DFT results

PdSr3Na in I4mm, tetragonal was studied in HSE06, where its mean density of states in a window of roughly ±0.2 eV centred on E_F equals 0.706 states/eV per atom, its Hill-averaged shear modulus G_H equals 7.58 GPa, its E_VRH equals 19.23 GPa, its elastic stiffness constant C11 equals 32.73 GPa, its elastic stiffness constant C12 equals 10.15 GPa and its elastic stiffness constant C13 equals 7.42 GPa.

Bi2InAu2 in P21/m, monoclinic was studied in PBEsol, where its calculated E_gap equals 0.00 eV.

Within r²SCAN, HgAsP in P3m1, trigonal (remark: doubtful: it relaxed to a cell whose proportions differ from the given one's by over 8%; without LO-TO splitting) is found to have a highest phonon wavenumber at q = 0 (without LO–TO splitting) of 429 1/cm.

MnCuNaSe2 in Cm, monoclinic (+1.6% (001) biaxial strain) was studied in HSE06, where its maximum spin magnetic moment on a single atom equals 4.401 μ_B.

Within r2SCAN+D3(BJ)-ATM, C4H9NO4Se in Pc, monoclinic (at 1.5 GPa) is found to have a cell volume per atom of 9.0 A^3/atom.

Within HSE06, Y2Ta3S6 in R32, rhombohedral is found to have a formation enthalpy of -1.39 eV per atom.

Within GW (G0W0@PBE), disodium carbonate in P63/mmc, hexagonal is found to have a calculated E_gap of 5.97 eV.

PtRhMnTa in Pmmm, orthorhombic (↑↑↓) was studied in LDA, where its maximum spin magnetic moment on a single atom equals 2.058 μ_B.

MgZn4STe4 in I-4m2 was studied in PBEsol, where its cell volume per atom equals 27.0 A^3/atom.

Ni5Ag3 in Fmmm (-3.6% uniaxial strain along [100]) was studied in LDA, where its magnetic moment equals 0.27 μ_B/atom.

carbon bisulfide in Pbcn, orthorhombic was studied in rMS-RPBEl (remark: doubtful), where its electron band mass equals 1.80 m_0.

Within LAK, W2AuAl in I4/mmm is found to have a mean density of states in a window of roughly ±0.2 eV centred on E_F of 0.507 states/eV per atom and a Fermi-surface average of v_F of 5.133 10⁵ m/s.

Within r²SCAN, scandium monoantimonide in P63/mmc, hexagonal (input structure: wurtzite (B4)) is found to have a theoretical density of 4.410 g/cm³, a mean NN distance of 2.887 Å, a unit-cell edge length a of 5.001 Å, a lattice parameter c of 5.796 Å and a minimum distance from Sc to any other atom of 2.887 Å.

Within PBEsol, Ag2CaS2 in P-3m1, trigonal (at 5 GPa) is found to have an energy at which optical absorption first reaches 10 per micrometre of 2.816 eV, a reflectivity at 589 nm of 25.99 %, a real part of the complex refractive index at 589 nm of 3.047, an optical constant k at λ = 589 nm of 0.301, a real part of the complex refractive index at 193 nm of 2.026 and an optical constant k at λ = 193 nm of 1.699.

W5Nb4 in I4/mmm, tetragonal (ε = +3.6% along [110], all other strain components zero) was studied in r²SCAN, where its mean NN distance equals 2.761 Å, its smallest first-neighbour distance of niobium equals 2.751 Å and its longest Nb–neighbour distance in the first coordination sphere equals 3.412 Å.

Pb2Al3MnY3 in P-62m, hexagonal was studied in PBEsol, where its magnetic moment equals 0.17 μ_B/atom.

Pd3CuIr4 in Fmm2, orthorhombic was studied in PET-OMat-S (machine-learned potential), where its compression modulus equals 246 GPa.

Sc2Sb2Se3Te3 in Imm2, orthorhombic was studied in HSE06, where its mean density of states in a window of roughly ±0.2 eV centred on E_F equals 0.343 states/eV per atom.

Within GW (G0W0@HSE06), CoAsO4 in C2/m, monoclinic is found to have a calculated E_gap of 4.48 eV.

Ga2AlCo2 in P-3m1, trigonal (same cell size and shape as Co2AlSi2) was studied in PBEsol, where its compression modulus equals 232 GPa.

Within HSE06+D3, ordered Ga0.5Al0.5Se in P-6m2, hexagonal (same cell size and shape as GaAlTe2) is found to have a calculated minimum direct band gap of 0.998 eV.

Fe5GaGe2 in I4/mmm was studied in PBEsol, where its mean density of states in a window of roughly ±0.2 eV centred on E_F equals 0.559 states/eV per atom, its spin polarization around the Fermi energy equals 22.90 %, its maximum spin magnetic moment on a single atom equals 2.379 μ_B, its magnetocrystalline anisotropy energy (MAE, easy axis positive) equals -0.008 meV per atom, its MAE per unit volume (positive for easy-axis anisotropy) equals -0.118 MJ/m³ and its orbital moment of the most magnetic element equals 0.008 μ_B.

Ru3AgNi2Pt2 in Amm2, orthorhombic was studied in SG4 (remark: doubtful: it includes the strain energy of another functional's geometry), where its ΔE vs. I4mm order equals -59.09 meV per atom.

Within LDA, L12 Pt3Co (ferromagnetic alignment) is found to have a mean density of states in a window of roughly ±0.4 eV centred on E_F of 1.363 states/eV per atom, a spin polarization around the Fermi energy of -38.29 % and a maximum spin magnetic moment on a single atom of 1.759 μ_B. Measurements on Pt3Co (Pm-3m) find an ordered moment of 1.64 μB (for Co, polarized neutron diffraction).

Within LDA, plutonium monosilicide in Pnma, orthorhombic is found to have a calculated E_gap of 0.00 eV.

Within LDA, GeBi2Te4 in R-3m, rhombohedral (-1.2% [11-20] uniaxial strain) is found to have a cell volume per atom of 30.9 A^3/atom. Experiment gives unstrained GeBi2Te4 (R-3m) a volume of 29.61 Å³/atom (diffraction).

stannous sulfide in P4/nmm, tetragonal (Cmca starting structure) was studied in r2SCAN+rVV10, where its cell volume per atom equals 25.2 A^3/atom. Experiment gives SnS (Pnma) a volume of 24.54 Å³/atom (diffraction).

AlMg2NaSeS3 in Cm, monoclinic (-1% (010) biaxial strain) was studied in HSE06+BSE, where its real part of the complex refractive index at 589 nm with excitonic effects equals 2.303.

Within rev-vdW-DF2, PbGe2Br6 in C2/m, monoclinic is found to have a cell volume per atom of 31.7 A^3/atom.

Within TASK, ordered Mg0.5Zn0.5S in Pmc21, orthorhombic (-1.2% [010] uniaxial strain) is found to have an electron band mass of 0.30 m_0.

Sn3Ti3Sc2Zr in Amm2, orthorhombic was studied in PBEsol, where its calculated E_gap equals 0.00 eV.

Within PBEsol, Ga2Se2Te in I41md, tetragonal (-0.75% (001) biaxial strain) is found to have an electron band mass of 0.34 m_0.